DFT results

Calculations on a neutral Ca(Lu) center in NaCaLuH6 (sodium calcium lutetium hydride) in P-6, No. 174 (54 atoms per supercell) with r²SCAN yield an average outward movement of the atoms coordinating the defect site of 0.156 Å and a displacement d_max of the most displaced host atom of 0.221 Å.
Calculations on a neutral N vacancy (site 1 of 2) in Zr4InN3 in P63/mmc (48-atom cell) with LDA yield an electronic DOS in a window of about ±0.4 eV centered on the Fermi energy of 0.334 states/eV per atom.
With HSE, we obtain for a Ni(Rh) center in RhAsS in Pca2_1, No. 29 (site fraction 1/8) a computed energy of the lowest unoccupied state relative to the highest occupied state of 0.000 eV, a total spin moment per cell of 1 μ_B and a largest atomic spin magnetic moment of 0.998 μ_B.
With r²SCAN, we obtain for Ba2Ca3Ag2 in C2/m an atomic volume of 38.8 Å³ per atom.
Calculations on intermetallic Zn4CdIn3Ga4 in I4mm, No. 107 with PET-MAD-S 1.6 (machine-learned potential) yield a heat of formation of 0.06 eV atom⁻¹.
With optB88-vdW, we obtain for a neutral V(Ti) center (next to 6 N) in Ti3CN2 in P4/nmm, No. 129 (48-atom cell, μi = μi(pure element)) (remark: doubtful: it includes the strain energy of another functional's geometry) an E_form of 3.69 eV.
Calculations on a Pb(Ge) center in Ti2TaGe (titanium tantalum germanide) in P4/mmm, No. 123 (site fraction 1/8) with HSE yield a substitutional energy of 1.58 eV.
Calculations on Sr4Ni4Sn2Si5Ge in Cm, No. 8 with HSE yield an electronic DOS in a window of about ±0.4 eV centered on the Fermi energy of 0.338 states/eV per atom.
With r2SCAN+D3(BJ), we obtain for a Se(Te) center (next to 1 Pt and 2 Sn) in SnPtS2Te2 in Pm, No. 6 (25% Se doping) a computed widest band gap in the vicinity of the Fermi level of 0.434 eV and a computed energy of the lowest unoccupied state relative to the highest occupied state of 0.434 eV.
Calculations on Ti10PdSb5 in C2 with HSE yield an electronic DOS in a window of about ±0.4 eV centered on the Fermi energy of 0.539 states/eV per atom.
Calculations on Sn substituting for In (site 2 of 2) in Sc12ZnIn3 in P4/mmm (1 in 6) with r²SCAN yield a substitutional energy of -0.47 eV.
With r²SCAN, we obtain for the (010) face of intermetallic SrLaGa2 in P2_1/m, No. 11 (thickness t = 4.3 Å) a surface energy per unit area of 0.85 J m-2.
With LAK, we obtain for MgYCo4 in F-43m an electronic DOS in a window of about ±0.4 eV centered on the Fermi energy of 0.835 states/eV per atom, a spin polarisation near the Fermi level of -46.73 % and a largest atomic spin magnetic moment of 1.844 μ_B. When it is measured, the ordered moment is 1 μB (for Co, spontaneous magnetization per Co atom).
With r²SCAN, we obtain for a neutral Ta-on-V antisite (site 1 of 2) in TiTaV2O6 in R3 (40-atom cell) (remark: doubtful) an electronic DOS in a window of about ±0.4 eV centered on the Fermi energy of 0.287 states/eV per atom, a spin polarisation near the Fermi level of -35.67 %, a total spin moment per cell of 14 μ_B and a largest atomic spin magnetic moment of 2.050 μ_B.
With GGA-PBEsol, we obtain for a neutral V(Cd) center in a sheet of cadmium chloride (Cl-rich case, periodic cell with 36 atoms) an E_form of 2.40 eV.
With r²SCAN, we obtain for W substituting for Hf (site 3 of 3) in Hf3NbMo2N6 in R3 (1 in 12) (remark: doubtful) a substitutional energy of 2.50 eV.
Calculations on a Si(Al) center in intermetallic TiRhCuAl in F-43m, No. 216 (site fraction 1/8) with OFR2 (remark: doubtful: it includes the strain energy of another functional's geometry) yield a substitutional energy of 0.29 eV.
With r²SCAN, we obtain for the (101) face of La3Ta2N6 (lanthanum tantalum nitride) in I4/mmm, No. 139 (thickness t = 11.9 Å) an average nearest-neighbour interatomic distance of 2.122 Å, a distance between the top and bottom atomic planes of the slab of 11.48 Å and a shortest interatomic distance of 1.896 Å.
With r²SCAN, we obtain for the (001) surface of RuGeSi in P4/nmm (16.1 Å film) a work function of 4.82 eV.
With r²SCAN, we obtain for a Nb(Zr) center in Ba2ZrTiO6 (barium zirconium titanium oxide) in Fm-3m, No. 225 (site fraction 1/4) (remark: doubtful) a total spin moment per cell of 0.333 μ_B and a largest atomic spin magnetic moment of 0.101 μ_B.
With HSE, we obtain for Ba4SbTe2Cl in I4/mmm, No. 139 an atomic volume of 42.4 Å³ per atom.
Calculations on a Si(Zn) center in zinc metagermanate in Pnma, No. 62 (site fraction 1/8) with HSE (remark: doubtful) yield a total spin moment per cell of 0.500 μ_B and a largest atomic spin magnetic moment of 0.178 μ_B.
With HISS+SOC, we obtain for CdHg3S2Te2 in Amm2, No. 38 a computed widest band gap in the vicinity of the Fermi level of 0.299 eV and a computed energy of the lowest unoccupied state relative to the highest occupied state of 0.299 eV.
With r²SCAN, we obtain for Zn5S3Se2 in Imm2 an atomic volume of 20.8 Å³ per atom.